InAlS2 (space group No. 12) | PET-OMAD-S (machine-learned potential) | bulk modulus K 26 GPa
Li2SrI4 (space group No. 12) | DD-r2SCANH | theoretical smallest direct gap 6.461 eV
CdSnGe2O6 (space group No. 146), on the lattice of MgSnGe2O6 | HSE06 hybrid DFT | theoretical smallest direct gap 2.986 eV
4H-Ge (space group P63/mmc) | Tersoff (force field) | average volume per atom 22.6 Å³ per atom [lab value: Ge (Fd-3m): volume = 22.63 Å³/atom (298 K, diffraction)]